First-principles data

Compound & Symmetry & Method & Average volume per atom [Å^3/atom] & experiment \\
\hline
K2Te3 & Cmc21 & r²SCAN+rVV10 & 37.0 & K2Te3 (Pnma): volume = 38.32 Å³/atom (diffraction) \\